Crystal  Space group  Method  Formation enthalpy [eV/atom]  measured
Ni₂SiP  Pbca, No. 61  r2SCAN meta-GGA  -0.46  -
RbZn2VMoO8  P21/c  r2SCAN meta-GGA  -2.14  -
beryllium sulfide (BeS)  R3m, No. 160  HSE06+D3  -1.21  BeS (F-43m): formation enthalpy -238 kJ/mol (298 K)
Sr₇Na₂O₈  P-3m1, No. 164  r2SCAN+rVV10  -2.74  -
Cu3Mg16O19  R-3  r2SCAN+U  -2.67  -
Ni₇Sc₈Ba₂Sb₈S₂  P-4m2, No. 115  r2SCAN meta-GGA  -1.18  -
TiBaN₂  P4/nmm, No. 129  r2SCAN meta-GGA  -1.53  -
WC-type molybdenum mononitride  -  r2SCAN meta-GGA  -0.41  MoN (phase not stated): formation enthalpy -17 kcal/mol
ScYS₃  Pnma, No. 62  r2SCAN meta-GGA  -2.30  -
CaHf2N3  Immm  r2SCAN+rVV10  -1.92  -
Sn₂IrNi  Pnnm, No. 58  r2SCAN+rVV10  -0.28  -
Be9Zn3As4Te6  C222  r2SCAN meta-GGA  -0.30  -
zincblende indium arsenide  F-43m, No. 216  r2SCAN+rVV10  -0.36  formation enthalpy -58.6 kJ/mol (298 K)
D019 InNi₃  -  r2SCAN+rVV10  -0.07  formation enthalpy -47.1 kJ/mol (at 298 K)
CoPd2  Immm  r2SCAN meta-GGA  0.01  -
PdNi₇W₂  C2/m, No. 12  r2SCAN meta-GGA  -0.03  -